Simulation summary

We ran HSE06 on r2SCAN geometries on an In atom (bonded to 5 O at 2.07 to 2.18 Å) in InGaZnO₄ (amorphous) (defect-free, melt-quenched sample 2) (remark: such values missed their lab check, which had only other elements; a learned potential made the glass) and found that its ¹¹⁵In quadrupolar coupling constant C_Q is -170 MHz.
When the surface reaction Nb(CH₃)₃Cl₂* + H* → Nb(CH₃)₂Cl₂* + CH₄* on the Si-terminated NbSi₂(101̄2) surface is calculated with r2SCAN+rVV10//rev-vdW-DF2 (remark: the same calculation in rev-vdW-DF2 missed its lab check), the Ea relative to separately adsorbed reactants is 0.99 eV.
When the etch step HF(g) → F (on 1 Ti) + H (on 1 O) (HF splitting its H-F bond, starting over Ti and O) on hydroxylated anatase TiO₂(001), with 4.7 terminal OH per nm² (surface area of 1.28 nm² per cell) is calculated with HSE06-D3(BJ)//r2SCAN+rVV10 (remark: not checked against measurements), the ΔE_ads before reaction (negative if bound) is -0.31 eV and the ΔE_rxn (separated reactants → product) is -0.47 eV.
We ran RPBE on r2SCAN+rVV10 geometries on one Cr atom on free-standing monolayer 1H-WS2 with two neighbouring S vacancies in the upper face (remark: the same calculation in r2SCAN+rVV10 missed its lab check) and found that its E_sheet + E_free atom − E_sheet+atom at the most stable site is 2.21 eV, its transition-state energy for penetration relative to the free atom is 1.15 eV, its energy at the global minimum site vs. adatom on the pristine sheet is -1.67 eV and its energy change from an adatom on the pristine sheet to the transition state for crossing the sheet is 1.69 eV.
When an O atom (bonded to 1 In and 3 Zn; 3.19 Å from the defect) at an O vacancy holding two H (charge +2; as one H on metal and a hydroxyl; the missing O was bonded to 2 In and 2 Ga; nearest metals Ga at 1.8 Å, Ga at 2.2 Å, In at 2.4 Å, In at 2.5 Å and Zn at 3.5 Å) in amorphous oxide with a metal composition of In:Ga:Zn = 4:2:3 is calculated with DFT-r2SCAN (remark: such values missed their lab check; a learned potential made the glass), the C_Q(¹⁷O) is -2.06 MHz and the quadrupole asymmetry parameter η is 0.85.
We ran r2SCAN+rVV10 on freestanding 1T-PtSe₂ monolayer with one C adatom (remark: depends on the cell's size; the same atoms are lower as another defect; not checked against measurements) and found that its binding energy of the free neutral atom to the sheet (positive if bound) is 3.41 eV.
We ran r2SCAN+rVV10 on the 180° domain wall on the (112̄0) plane in wurtzite BN (armchair IDB, ε11 = ε22 = -2% (3 = polar axis)) and found that its B mean bond length (domain interior) is 1.544 angstrom, its average boron bond length at the domain wall is 1.535 angstrom and its average B bond length at the saddle point of domain-wall motion is 1.531 angstrom.
We ran transition-state theory on r2SCAN+rVV10 on a single Mo atom adsorbed on the Ru(0001) surface at a biaxial tensile strain of 3% (remark: not checked against measurements) and found that its single-path hopping rate in the most favourable direction at 25 °C is 1600 s⁻¹, its single-path hopping rate in the most favourable direction at 100 °C is 110000 s⁻¹, its single-path hopping rate in the most favourable direction at 250 °C is 1.5e+07 s⁻¹ and its single-path hopping rate in the most favourable direction at 400 °C is 2.2e+08 s⁻¹.
When Heusler InAu₂Y [Fm3̄m] is calculated with DFT-PBEsol, the lattice parameter along the a axis is 6.886 angstrom. As measured, it has a = 6.905 Å (diffraction).
We ran DFT-r2SCAN on the point defect As_Zn in wurtzite ZnO [P6₃mc] and found that its net atomic charge of As from Bader analysis, defect charge state +3 is 2.77 e and its net atomic charge of As from Bader analysis, defect charge state +1 is 1.76 e.
We ran r2SCAN-D4//ωB97X-D3(BJ) on the gas-phase ion-pair formation e⁻ + AsF2Br → AsFBr⁺ + F⁻ + e⁻ (remark: not checked against measurements) and found that its reaction threshold energy from thermochemistry at 0 K is 10.10 eV.
When the Co(CO)(NO) adsorbate on the Co/Si-terminated CoSi₂(110) facet is calculated with rev-vdW-DF2, the length of the Co–N bond in the adsorbed state is 2.10 angstrom and the length of the N–O bond in the adsorbed state is 1.45 angstrom.
We ran DFT-PBEsol on substitutional Co (Si site) at the (110) twin boundary of NiSi in the MnP structure (solute concentration per unit boundary area: 1.47 nm⁻²) and found that its moment on the Co solute atom is 1.09 μB.
When the O_C-O_C associate in 4H-SiC (4H polytype, charge -1, spin 1/2, on the hexagonal site of C and the hexagonal site of C, about C1 symmetry, nucleus: Si with 3 C at 1.90 to 1.95 Å, 2.98 Å from the atom with the most spin) is calculated with PBEsol on HSE06 geometries (remark: the isotropic part lacks core polarization), the Fermi-contact hyperfine coupling a for silicon-29 is -122 MHz and the axial spin-dipolar term b of the ²⁹Si A-tensor (A∥ = a_iso + 2b) is -10.4 MHz.
We ran HSE06 (relaxed in HSE06) on an interstitial O2 molecule in amorphous In-Zn oxide (In:Zn = 5:1) (at a site beside a void where it rests at charge 0 as a triplet O2 molecule, with O bonded to no metal, and O bonded to no metal) (remark: a learned potential made the glass; not checked against measurements, and a related check on crystals missed; one site in one model) and found that its effective correlation energy U_eff is 0.14 eV.
We ran r2SCAN+rVV10 on the reaction Si-C + NH3 → Si-NH2 + H-C of one molecule with one Si-C bond in organosilicate glass (SiCOH) with 25% of its bridges as Si-CH₂-Si (Si₃₂C₁₆O₄₈H₃₂ model) (scission of one 1.84 Å bond chosen for its low-energy product, with 3 O and 1 C around the attacked silicon and 2 H and 2 Si around the leaving carbon, whose other bonds lie 106°, 111° and 117° from it) (remark: this method missed its lab check on reaction energies; the glass is a bond-switching model) and found that its energy of reaction from the separated gas molecule and glass, negative when energetically favored is -0.66 eV.
We ran ωB97M-V//ωB97X-D3(BJ) on the gas-phase dissociative electron attachment e⁻ + ZrPhCl3 → ZrCl3⁻ + Ph (remark: not checked against measurements; a ground state's spin is unsure) and found that its reaction threshold energy from thermochemistry at 0 K is 1.99 eV.
We ran DFT-r2SCAN on an O atom (bonded to 3 In; 2.85 Å from the defect) at interstitial H (charge -1; as a hydroxyl; nearest metals In at 2.3 Å, In at 2.6 Å, In at 2.7 Å, In at 2.8 Å and In at 3.0 Å) in In₂O₃ (amorphous) (remark: such values missed their lab check; a learned potential made the glass; it may ionize in a larger cell; metals trap two of the electrons, and in HSE06 such forms are almost never as stable as charge +1; includes a lasting rearrangement of the glass) and found that its C_Q(¹⁷O) is 5.70 MHz and its quadrupole asymmetry parameter η is 0.25.
When a C atom (bonded to 3 H and Ga) of intact adsorbed GaMe3 on bare RuAl(110) (coverage 1.00 per nm²) is calculated with r2SCAN+rVV10 (remark: at best metastable, as a reacted form is lower), the C-H bond distance is 1.09 angstrom, the C-Ga bond distance is 1.98 angstrom and the height relative to the topmost heavy atom of the surface before adsorption is 3.3 angstrom.
We ran optB88-vdW//rev-vdW-DF2 on the NH₂(a) → NH(a) + H(a) step on the C49-TiSi₂(021) slab terminated by Si (bulk cell with a < c < b) (remark: the same calculation in rev-vdW-DF2 missed its lab check) and found that its reaction barrier measured from the adsorbed reactant is 1.18 eV.
We ran DFT-r2SCAN on the point defect Siᵢ in rhombohedral YOF [R3̄m] (remark: the guest may have taken a host atom's site) and found that its nearest-neighbour distance dNN of Si (neighbour: O), charge +4 is 1.63 angstrom.
We ran r2SCAN+rVV10//rev-vdW-DF2 on loss of one H atom from adsorbed CHCHCHC to the surface, forming CHCHCC* and H*, on Al-terminated Al₃Ti(110) (remark: not checked against measurements) and found that its surface reaction energy ΔE, each adsorbate in its own cell is 0.65 eV.
When the point defect v_Zr in monoclinic ZrHfO₄ [Pc] (polar orthorhombic phase, Hf and Zr in alternate (001) planes, charge -1, spin 1/2, about C1 symmetry, nucleus: Zr with 7 O at 2.09 to 2.32 Å, 2.98 Å from the atom with the most spin) is calculated with r2SCAN on HSE06 geometries (remark: the state is in doubt; the isotropic part lacks core polarization; in a test radical the isotropic part was over 25% off the all-electron value), the b(⁹¹Zr) (axial hf coupling, A∥ = a + 2b) is -4.44 MHz.
We ran ωB97M-V//ωB97X-D3(BJ) on the gas-phase dissociative electron attachment e⁻ + HfCp(NH2)2 → HfCp(NH2)⁻ + NH2 (remark: not checked against measurements) and found that its reaction threshold energy from thermochemistry at 0 K is 4.13 eV.